Ba3CaCl8 (space group #221) by PET-MAD-S 1.6+D3(BJ) (machine-learned potential) => bulk elastic modulus 37 GPa
CaMgO3Zn (space group #156) by MACE-MPA-0 (machine-learned potential) => bulk elastic modulus 88 GPa
BiK2S4Sb (space group #12) by PET-OMat-S (machine-learned potential) => bulk elastic modulus 39 GPa
CrNbC2 (space group P-6m2) by MACE-MPA-0 (machine-learned potential) => bulk elastic modulus 304 GPa
h-NSc, initial symmetry P63/mmc by PET-OMat-S+D3(BJ) (machine-learned potential) => bulk elastic modulus 165 GPa; vs measured: NSc (Fm-3m): bulk modulus = 221 GPa (powder, synchrotron XRD in a diamond anvil cell to 53.9 GPa)
Au2CuSn3 (space group #12) by MACE-MPA-0 (machine-learned potential) => bulk elastic modulus 73 GPa
LiMg2 (space group #187) by MEAM (force field) => bulk elastic modulus 25 GPa
Ge7Si2Sn (space group #160) by GFN1-xTB (tight binding) => bulk elastic modulus 68 GPa